Calculated properties

1. iron monoboride (Cmcm, No. 63): PBEsol mean atomic volume 7.7 Å³/atom [expt.: FeB (Pnma): volume = 8.23 Å³/atom (300 K, diffraction)]
2. tricesium hexafluoroscandate (Fm-3m, No. 225): r2SCAN mean atomic volume 22.3 Å³/atom
3. Cu2IrBr6 (R-3, No. 148): r2SCAN+D3(BJ) mean atomic volume 23.9 Å³/atom
4. LuWN3 (R3c, No. 161): PBEsol mean atomic volume 11.8 Å³/atom
5. MgCd2Te3 (Cc, No. 9): r2SCAN mean atomic volume 34.7 Å³/atom
6. Zr4Ir4Fe3Co (P2/m, No. 10): PBEsol mean atomic volume 15.1 Å³/atom
7. Mg8Au3Bi2 (Cmmm, No. 65): r2SCAN mean atomic volume 23.0 Å³/atom
8. Fe4Ni (R-3m, No. 166): r2SCAN mean atomic volume 11.8 Å³/atom